DFT results

Q: What does PET-OMat-S (machine-learned potential) give for Ca3MgCuAg (space group I4/mmm)?
A: The Voigt–Reuss–Hill shear modulus is 14.46 GPa, the polycrystalline Young's modulus (Hill) is 37.47 GPa, the highest Gamma-point phonon wavenumber of the calculated cell is 193.7 cm^-1, the mixing enthalpy with respect to P4/mmm Ca3MgAg2 and P4/mmm Ca3MgCu2 is 6.116 meV atom⁻¹, the Poisson's ratio (Hill) is 0.296 and the speed of sound (longitudinal, polycrystalline) is 3.890 km s⁻¹.

Task: estimate the GFN1-xTB (tight binding) result for GeC7 (space group P-43m).
Answer: calculated band gap 4.5 eV

Task: estimate the N12 result for CaPt3Ga4 (space group P4/mmm).
Answer: ΔHf -0.7 eV/atom

Task: estimate the GGA-PBEsol result for Ta6CN5 (space group R32) (remark: without LO-TO splitting).
Answer: highest phonon wavenumber at q = 0 (without LO–TO splitting) 701 cm^-1

Task: estimate the HSE result for CaVB4 (space group P6/mmm) (with the lattice vectors of CaNbB4).
Answer: calculated band gap 0.0 eV

When unstrained MnO (Fm-3m) is measured, the volume is 10.98 Å³/atom (diffraction).
Task: estimate the GGA-PBEsol result for manganese monoxide (MnO) (space group Cmc21) (-1% equibiaxial strain in (001)) (remark: doubtful: it relaxed to a cell whose proportions differ from the given one's by over 8%).
Answer: average volume per atom 12 Å3/atom

Task: estimate the GW (G0W0 from HSE06) result for Cs2NaInH6 (space group Fm-3m).
Answer: calculated direct gap Eg,dir 3.851 eV

Experimentally, SnBr2 (Pnma) has a band gap of 3.4 eV.
Task: estimate the r²SCAN+rVV10 result for SnBr2 (space group C2/m).
Answer: calculated band gap 2.0 eV

Q: What does HSE give for ZrTiSi (space group I4/mmm) (+1.2% biaxial strain in the (001) plane)?
A: The lowest optical phonon frequency at Γ (imaginary shown as negative) is 140.5 cm^-1.

Experimentally, BN (hexagonal (layered), P63/mmc) has a smallest direct gap of 6.42 eV (film, 300 K, photocurrent excitation spectroscopy).
Q: What does rev-vdW-DF2 give for boron nitride (BN) (space group Fmm2) (P = 2 GPa)?
A: The calculated direct gap Eg,dir is 4.501 eV.

Q: What does r²SCAN+D3(BJ) give for Sb4Se4BrCl3 (space group P3m1)?
A: The average volume per atom is 29 Å3/atom.

Q: What does r²SCAN+rVV10 give for L12 TiCo3 (-2.4% equibiaxial strain in (111)) (remark: doubtful)?
A: The net magnetization is 0.7 μB/atom.

Task: estimate the GGA-PBEsol result for MgZn3Sn4As8 (space group P1).
Answer: ΔHf -0.2 eV/atom

Task: estimate the LDA result for ZnAl4Si (space group I41/amd).
Answer: density of states within about 0.4 eV of the Fermi energy 0.384 states/eV per atom

Q: What does GGA-PBEsol give for LaNaOSe (space group P4/nmm)?
A: The lowest optical phonon frequency at Γ (imaginary shown as negative) is 57.55 cm^-1, the average high-frequency dielectric constant is 5.527, the zero-frequency electronic refractive index (directional average) is 2.351 and the linear birefringence (e-ray index minus o-ray index) is -0.113.

Task: estimate the GGA-PBEsol result for TaTi3Mo4 (space group Pmm2).
Answer: lowest optical phonon frequency at Γ (imaginary shown as negative) 96.81 cm^-1